We ran PBE+D3(BJ) on a freestanding sheet of 1T-tin(IV) selenide (#164) (thickness of 2 layers) and found that its valence band maximum below the vacuum level is 5.93 eV.

When Pb5S3SeTe(11-20) (#160) (thickness t = 8.6 Å) is calculated with DFT-LDA, the valence band maximum below the vacuum level is 4.90 eV.

When a sheet of delta-GaSe (P63mc) (1 layer) is calculated with rev-vdW-DF2, the valence band maximum below the vacuum level is 6.03 eV. When GaSe (P-6m2) is measured, the ionisation energy is 5.4 eV (ultraviolet photoemission in ultrahigh vacuum).

When HZO(001) (#11) (thickness t = 14.3 Å) is calculated with DFT (PBEsol) (remark: doubtful: the cells may differ in a second way, such as a distortion that only some of them made, so their differences needn't come from the stated change), the valence band maximum below the vacuum level is 5.77 eV.

We ran DFT (PBEsol) on wurtzite indium(III) antimonide(11-20) (#186) (thickness t = 9.4 Å) and found that its valence band maximum below the vacuum level is 4.81 eV. In the lab, InSb (F-43m) shows an ionisation energy of 4.9 eV.

When a freestanding sheet of MoSeTe (#164) (thickness of 4 layers) is calculated with r2SCAN meta-GGA, the valence band maximum below the vacuum level is 5.03 eV.

We ran r²SCAN+D3(BJ) on a freestanding sheet of bismuth iridium niobium sulfide BiIr2NbS8 (#31) (number of layers: 1) (remark: doubtful) and found that its valence band maximum below the vacuum level is 6.05 eV.

When M'-yttrium tantalate(010) (thickness t = 11.1 Å) is calculated with DFT (PBEsol), the valence band maximum below the vacuum level is 7.58 eV.

We ran PBE+D3(BJ) on a sheet of 3R-MoSSe (R3m) (4 layers) (remark: doubtful) and found that its valence band maximum below the vacuum level is 5.74 eV.

When the (11-20) surface plane of indium gallium phosphide InGaP2 (#156) (thickness t = 4.0 Å) is calculated with PBEsol+D3, the valence band maximum below the vacuum level is 5.58 eV.

We ran DFT (PBE) on a (001) film of CsCl (about 11 Å thick, with Tl for the outermost Cs) and found that its valence band maximum below the vacuum level is 6.18 eV.

We ran SCAN on a freestanding sheet of chromium trichloride and found that its valence band maximum below the vacuum level is 7.50 eV.

When the (110) surface plane of magnesium zinc oxide MgZnO2 (#123) (thickness t = 4.3 Å) is calculated with vdW-DF-C09, the valence band maximum below the vacuum level is 4.64 eV.

We ran DFT-LDA on a freestanding sheet of Ge2BiSb3Te8 (#6) (number of layers: 1) (remark: doubtful) and found that its valence band maximum below the vacuum level is 4.82 eV.

When costibite cobalt antimony sulfide(100) (thickness t = 3.6 Å) is calculated with DFT (PBE), the valence band maximum below the vacuum level is 4.84 eV.

When GaAlNAs(11-20) (#156) (thickness t = 5.3 Å) is calculated with DFT (PBEsol), the valence band maximum below the vacuum level is 5.10 eV.

When α-lithium metaaluminate(11-20) (#166) (thickness t = 8.4 Å) is calculated with DFT (PBEsol), the valence band maximum below the vacuum level is 5.87 eV.

We ran DFT (PBE) on Cr_W in a sheet of WSSe (Cr doping level: 8.33%) (remark: doubtful) and found that its valence band maximum below the vacuum level is 4.98 eV.

When a freestanding sheet of ReVS3Te (#31) (thickness of 2 layers) is calculated with PBE+D3(BJ) (remark: doubtful), the valence band maximum below the vacuum level is 3.78 eV.

When the (101) surface of Bi2O2S (I4/mmm) (11.1 Å film) is calculated with HSE06@PBE, the valence band maximum below the vacuum level is 5.43 eV.

When PbSiC2(11-20) (#156) (thickness t = 3.4 Å) is calculated with HSE06 hybrid DFT, the valence band maximum below the vacuum level is 5.22 eV.

When a freestanding sheet of Sc2Ge2S5 (#164) (number of layers: 1) is calculated with HSE06 hybrid DFT, the valence band maximum below the vacuum level is 6.29 eV.

We ran HSE06@PBE on alpha-magnesium hydride(100) (#136) (thickness t = 9.0 Å) and found that its valence band maximum below the vacuum level is 6.85 eV.

We ran r²SCAN+rVV10 on a freestanding sheet of 2H-tungsten telluride (#194) (thickness of 4 layers) and found that its valence band maximum below the vacuum level is 4.82 eV.

We ran DFT-LDA on a freestanding sheet of SnGeSe2 (#26) (number of layers: 1) (remark: doubtful) and found that its valence band maximum below the vacuum level is 4.98 eV.

We ran PBE+rVV10L on a freestanding sheet of BiSbTe3 (#160) (thickness of 2 layers) (remark: doubtful) and found that its valence band maximum below the vacuum level is 4.87 eV.

When tin(0001) (#194) (hydrogen-terminated film, 3.8 Å thick) is calculated with PBE+D3(BJ), the valence band maximum below the vacuum level is 4.87 eV.

We ran DFT-LDA on w-aluminum nitride(10-10) (thickness t = 10.7 Å) and found that its valence band maximum below the vacuum level is 5.90 eV. In the lab, AlN (P63mc) shows an ionisation energy of 9.5 eV (air-exposed epitaxial film, unchanged after sputter and anneal, synchrotron ARUPS).

We ran PBEsol+D3(BJ) on Al3InAsSb3(11-20) (#160) (thickness t = 4.3 Å) and found that its valence band maximum below the vacuum level is 4.29 eV.

When a freestanding sheet of W2MoTe2SSe3 is calculated with DFT (PBEsol) (remark: doubtful), the valence band maximum below the vacuum level is 4.99 eV.

We ran DFT (PBE) on the (110) surface of chalcopyrite CuAlS2 (I-42d) (5.6 Å film) and found that its valence band maximum below the vacuum level is 5.67 eV.

When a film with its surfaces parallel to the (010) planes of digallium triselenide (film thickness ~12 Å) is calculated with DFT (PBE), the valence band maximum below the vacuum level is 5.45 eV.